Computed values

Q: What does DFT (PBEsol) give for wurtzite MgO (P6_3mc) (remark: without LO-TO splitting)?
A: The highest-frequency Γ mode without LO–TO splitting is 526 1/cm.
As measured, MgO (rocksalt, Fm-3m) has a highest zone-centre phonon of 396 cm⁻¹ (single crystal, 300 K, infrared spectroscopic ellipsometry).

Task: estimate the PET-MAD-S 1.6 (machine-learned potential) result for ordered Sn0.25Si0.25Ge0.5O2 (P2/m) (remark: without LO-TO splitting).
Answer: highest-frequency Γ mode without LO–TO splitting 872 1/cm

Task: estimate the GFN1-xTB (tight binding) result for Ge4C (Imma) (remark: without LO-TO splitting).
Answer: highest-frequency Γ mode without LO–TO splitting 514 1/cm

Q: What does PET-MAD-S 1.6 (machine-learned potential) give for tantalum hafnium carbide (TaHfC2) (P-6m2) (remark: without LO-TO splitting)?
A: The highest-frequency Γ mode without LO–TO splitting is 903 1/cm.

Task: estimate the MACE-MPA-0 (machine-learned potential) result for ordered Sn0.5Si0.25Ge0.25O2 (Immm) (remark: without LO-TO splitting).
Answer: highest-frequency Γ mode without LO–TO splitting 777 1/cm

Task: estimate the PBE+rVV10L result for C (R-3m) (+1% uniaxial strain along [11-20]) (remark: without LO-TO splitting).
Answer: highest-frequency Γ mode without LO–TO splitting 1557 1/cm
Experimentally, unstrained C (diamond, Fd-3m) has a highest zone-centre phonon of 1332 cm⁻¹ (single crystal, T2g, Raman).

Q: What does MACE-MPA-0 (machine-learned potential) give for yttrium lanthanum aluminum oxide (YLaAl2O6) (R3) (remark: without LO-TO splitting)?
A: The highest-frequency Γ mode without LO–TO splitting is 684 1/cm.

Q: What does PET-MAD-S 1.6 (machine-learned potential) give for cesium silver oxide (CsAgO) (I4/mmm) (+1% biaxial strain in the (001) plane) (remark: without LO-TO splitting)?
A: The highest-frequency Γ mode without LO–TO splitting is 485 1/cm.

Task: estimate the PET-MAD-S 1.6 (machine-learned potential) result for W2MoC2Si (Amm2) (remark: without LO-TO splitting).
Answer: highest-frequency Γ mode without LO–TO splitting 606 1/cm

Task: estimate the PET-OMat-S (machine-learned potential) result for Li2Cr3SeO8 (R-3m) (remark: without LO-TO splitting).
Answer: highest-frequency Γ mode without LO–TO splitting 588 1/cm

Q: What does PET-OMat-S (machine-learned potential) give for Ni4ZnPb (P-6m2) (remark: without LO-TO splitting)?
A: The highest-frequency Γ mode without LO–TO splitting is 255 1/cm.

Q: What does SevenNet-l3i5 (machine-learned potential) give for Y2Sc2GaN5 (R3m) (remark: without LO-TO splitting)?
A: The highest-frequency Γ mode without LO–TO splitting is 629 1/cm.

Task: estimate the MACE-MPA-0 (machine-learned potential) result for ordered Sc0.5In0.5N (R-3m) (-2% biaxial strain in the (0001) plane) (remark: without LO-TO splitting).
Answer: highest-frequency Γ mode without LO–TO splitting 522 1/cm

Task: estimate the PET-OMat-S (machine-learned potential) result for hafnium hydride (HfH2) (Fm-3m) (on the lattice of TiH2) (remark: without LO-TO splitting).
Answer: highest-frequency Γ mode without LO–TO splitting 1537 1/cm

Q: What does MACE-MPA-0 (machine-learned potential) give for ordered Na0.5Li0.5FeO2 (P2/m) (remark: without LO-TO splitting)?
A: The highest-frequency Γ mode without LO–TO splitting is 532 1/cm.

Task: estimate the vdW-DF2 result for 3R-InSe (at 4.5 GPa) (remark: without LO-TO splitting).
Answer: highest-frequency Γ mode without LO–TO splitting 221 1/cm
In experiments on InSe (gamma (layered), R3m) at ambient pressure, the highest zone-centre phonon is 227 cm⁻¹ (Raman).